{"compound": "nickel oxide", "space_group": "R3̄m", "system": "+2.4% (112̄0) biaxial strain", "method": "DFT-PBEsol", "magnetic moment [μB/atom]": 0.00}
{"compound": "NaBiZr₂O₆", "space_group": "Amm2", "method": "MACE-MPA-0 (machine-learned potential)", "frequency of the lowest Γ-point optical mode (negative values denote imaginary frequencies) [cm⁻¹]": -59.42}
{"compound": "Au2Ag", "space_group": "P63/mmc", "method": "PET-OMat-S (machine-learned potential)", "E_form [eV per atom]": 0.01}
{"compound": "In₂AlP₃", "space_group": "P3m1", "system": "in the In₂AlAs₃ lattice", "method": "HSE06@PBE", "theoretical energy band gap [eV]": 1.27}
{"compound": "In₂GaP₃", "space_group": "P3m1", "method": "DFT-r2SCAN", "ρ [g/cc]": 4.546, "average nearest-neighbor distance [Å]": 2.455, "lattice constant a [Å]": 4.068, "lattice parameter c [Å]": 9.999, "average of the 4 shortest interatomic distances from the P site [Å]": 2.495}
{"compound": "HfTi₂VO₈", "space_group": "Cmm2", "method": "DFT-PBE", "highest spin magnetic moment among all atomic sites [Bohr magnetons]": 0.932}
{"compound": "Pd₆GeSi₂", "space_group": "P6̄2m", "system": "uniaxially strained by +1.5% along [112̄0], zero transverse strain", "method": "DFT-PBEsol", "average DOS within approximately ±0.2 eV of the Fermi level [states/eV per atom]": 0.227, "strain-induced change in total energy [meV/atom]": 2.391, "uniaxial stress (tension positive) [GPa]": 3.560}
{"compound": "Ge₇Si", "space_group": "Pmm2", "method": "DFT-PBEsol", "remark": "without LO-TO splitting", "top zone-centre optical mode [cm⁻¹]": 389}
{"compound": "palladium diselenide", "space_group": "Pa3̄", "system": "+1.5% (110) biaxial strain", "measured": "unstrained PdSe2 (Pbca): volume 21.20 Å³/atom (diffraction)", "method": "PET-OMAD-S (machine-learned potential)", "volume per atom [Å³ per atom]": 19.6}
{"compound": "HfPt6Si6", "space_group": "P6/mmm", "system": "at 10 GPa", "method": "CHGNet 0.3.0 (machine-learned potential)", "volume per atom [Å³ per atom]": 14.9}
{"compound": "L12 Pt₃Pb", "method": "DFT-PBEsol", "remark": "doubtful", "mean Fermi speed [10⁵ m/s]": 3.035}
{"compound": "SnGe₃", "space_group": "P3̄m1", "system": "+4.5% (0001) biaxial strain", "method": "DFT-r2SCAN", "remark": "without LO-TO splitting", "top zone-centre optical mode [cm⁻¹]": 265}